First-principles data

compound & space group & system & measured & theory & volume per atom [A^3/atom] \\
\hline
PtCo₃Ge₂Si₂ & No. 6 & under an applied pressure of 12 GPa & - & rev-vdW-DF2 & 12.6 \\
θ-alumina & - & (001)-plane biaxial strain: +4.5% & unstrained Al2O3 (C2/m): volume = 9.37 Å³/atom (diffraction) & PBE & 10.3 \\
Al₂PBi & No. 156 & (112̄0)-plane biaxial strain: +2.4% & - & PBEsol & 26.5 \\
orthorhombic calcium chloride & No. 58 & - & volume = 28.09 Å³/atom (diffraction) & LDA & 25.7 \\
MgZn2O3 & I-4m2 & +1% biaxial strain in the (100) plane & - & rigid-ion Morse (force field) & 11.9 \\
ordered Ge₀.₇₅Sn₀.₂₅ & No. 115 & uniaxial [110] strain of -2.4% & - & GFN1-xTB (tight binding) & 25.9 \\
W₂Mo₂SeTe₇ & No. 156 & (0001)-plane biaxial strain: -1% & - & rev-vdW-DF2 & 24.6 \\
Pb₂CGe & No. 156 & - & - & rev-vdW-DF2 & 22.9 \\
aluminum antimonide & - & - & volume = 28.86 Å³/atom (diffraction) & PBEsol & 29.3 \\
2H delafossite copper aluminum oxide & - & - & volume = 9.99 Å³/atom (diffraction) & PBEsol & 9.9 \\
Pb₂MgSe₂Te & No. 164 & uniaxial [0001] strain of +0.8% & - & PBEsol & 27.3 \\
ScSr2VO6 & P4/mmm & - & - & PBEsol & 12.2 \\